First-principles data

* Al3Cu3SeS5 (P31m): PET-OMat-S (machine-learned potential) (remark: without LO-TO splitting) highest zone-center phonon frequency 429 cm⁻¹
* Al6BAs7 (R3m), +2.25% biaxial strain in (0001), no Poisson relaxation: GGA-PBEsol energy relative to the unstrained cell 11.68 meV/atom, mean in-plane stress, positive in tension 3.672 GPa
* WSSe (Pm): GFN1-xTB (tight binding) (remark: doubtful: it relaxed to a cell whose proportions differ from the given one's by over 8%) mean electron effective mass 0.74 electron masses
* RuAu7 (I4/mmm): GGA-PBEsol density of states within about 0.4 eV of the Fermi level 0.785 states/eV per atom, shear modulus (Hill average) 17.69 GPa, Young's modulus (Hill average) 51.39 GPa, largest spin moment on one atom 0.942 μB, Poisson's ratio (Hill average) 0.452, longitudinal speed of sound in a polycrystal 3.311 km/s
* kagome FeGe, uniaxial strain ε = +3% along [0001]: MACE-MPA-0 (machine-learned potential) energy relative to the unstrained cell 8.872 meV/atom, uniaxial stress, positive in tension 6.401 GPa
* NiGeO3 (R32), R32-type order, 88% pairs of dissimilar atoms: HSE06 (remark: not the ground state) formation energy -1.56 eV per atom
* MgMnW2O8 (P2), up-up-down spin configuration: GGA-PBEsol mean distance to the nearest neighbour 1.883 Å
* Ce2HfO6 (P-3m1), -1% uniaxial strain along [0001]: LDA hole mass (harmonic mean over directions) 1.684 m_e, energy relative to the unstrained cell 0.817 meV/atom, uniaxial stress, positive in tension -2.020 GPa
* BaAuCu2 (R-3m): PET-OMat-S (machine-learned potential) elastic constant C44 8.75 GPa, Poisson's ratio (Hill average) 0.377, longitudinal speed of sound in a polycrystal 2.893 km/s, transverse speed of sound in a polycrystal 1.286 km/s, elastic Debye temperature 150.4 K
* Sr3V2O8 (C2), +1.6% (001) biaxial strain: GGA-PBEsol lattice constant a 9.835 Å, lattice constant b 5.666 Å, lattice constant c 7.376 Å, density 4.441 g/cm³, mean distance to the nearest neighbour 1.882 Å, shortest distance from V to its first shell of neighbours 1.694 Å
* C4HClN2S2 (P21/c), under an applied pressure of 1 GPa: r2SCAN+D3(BJ) volume 14.9 Å³ per atom [measured: C4HClN2S2 (P21/c) at ambient pressure: volume = 16.40 Å³/atom (100 K, diffraction)]
* In2Pd6B (Fm-3m): mBEEF formation energy -0.55 eV per atom
* Co7Ni (Fm-3m): SevenNet-0 (machine-learned potential) bulk modulus 150 GPa
* Sb3GaPAs3 (Cm): GGA-PBEsol volume 25.8 Å³ per atom
* Ni7Ge (P-6m2), +2.4% (0001) biaxial strain: SevenNet-l3i5 (machine-learned potential) volume 11.4 Å³ per atom
* cubic inverse perovskite Sr3SiO: MACE-MPA-0 (machine-learned potential) bulk modulus 45 GPa
* GdSBr (P4/nmm): HSE06 largest spin moment on one atom 6.870 μB
* Y5Nb2O12 (C2/m), -1% (001) biaxial strain: r²SCAN lattice constant a 12.22 Å, lattice constant b 5.804 Å, lattice constant c 7.430 Å, density 5.424 g/cm³, mean distance to the nearest neighbour 2.121 Å, shortest distance from Y to its first shell of neighbours 2.268 Å
* FeIrPdGa (F-43m): r²SCAN volume 13.9 Å³ per atom
* Sc4FePd2Zn (R-3m): GGA-PBEsol formation energy -0.56 eV per atom
* Ti6PdPt (Pm-3): GGA-PBEsol lowest optical phonon at the zone centre (negative if imaginary) 125.5 cm⁻¹
* Ge2ZrTiO6 (Pm): HSE06 density 4.744 g/cm³, mean distance to the nearest neighbour 1.915 Å, lattice constant a 4.161 Å, lattice constant b 5.590 Å, lattice constant c 5.727 Å, β of the conventional cell 92.26 °
* B-Ta2O5 (C2/c), +2.25% uniaxial strain along [100]: r²SCAN energy relative to the unstrained cell 4.811 meV/atom, uniaxial stress, positive in tension 5.871 GPa
* SO3 (P21/c), applied [001]–[010] shear of +4.5%: rev-vdW-DF2 hole mass (harmonic mean over directions) 3.640 m_e, median energy of the optical transitions 10.13 eV, energy relative to the unstrained cell 0.738 meV/atom, shear stress 0.391 GPa